Simulation summary

Crystal, Space group, Functional, Volume per atom [Å^3/atom], experiment
orthorhombic PtW15C16, "Fmm2, No. 42", r²SCAN, 10.4, -
YSbSe3, P21/m, r²SCAN, 29.5, -
InSbTe3, R3m, r2SCANh, 33.3, -
triclinic AgAsO3, "P-1, No. 2", r²SCAN, 14.6, AgAsO3 (Pca21): volume 13.57 Å³/atom (diffraction)
tetragonal In6RhBa, "P4/mmm, No. 123", r²SCAN, 26.2, -
rhombohedral InCu16La15O48, "R3, No. 146", r2SCAN+U, 11.5, -
monoclinic Cu2GeTeS2, "Cm, No. 8", HSE, 21.2, -
monoclinic Er3Tb2Ge4, "P21/c, No. 14", r²SCAN, 23.6, -
triclinic Sn7TiBa16S32, "P1, No. 1", r2SCAN+rVV10, 28.6, -
monoclinic Hg8AuAs15, "Cm, No. 8", r2SCAN+rVV10, 23.5, -
monoclinic GaZnBaF7, "P21/c, No. 14", r²SCAN, 13.1, "volume 13.11 Å³/atom (295 K, diffraction)"
orthorhombic Nb2TiC3, "Immm, No. 71", r²SCAN, 10.9, -
orthorhombic Zn2BaO3, "Cmc21, No. 36", r²SCAN, 15.0, -
tetragonal PbHg2Er, "P4/mmm, No. 123", r2SCAN+rVV10, 23.9, -
trigonal Sn2CuPt, "P-3m1, No. 164", r2SCAN+rVV10, 19.2, -
trigonal Al2LaGe2, "P-3m1, No. 164", r2SCAN+rVV10, 22.3, volume 22.43 Å³/atom (diffraction)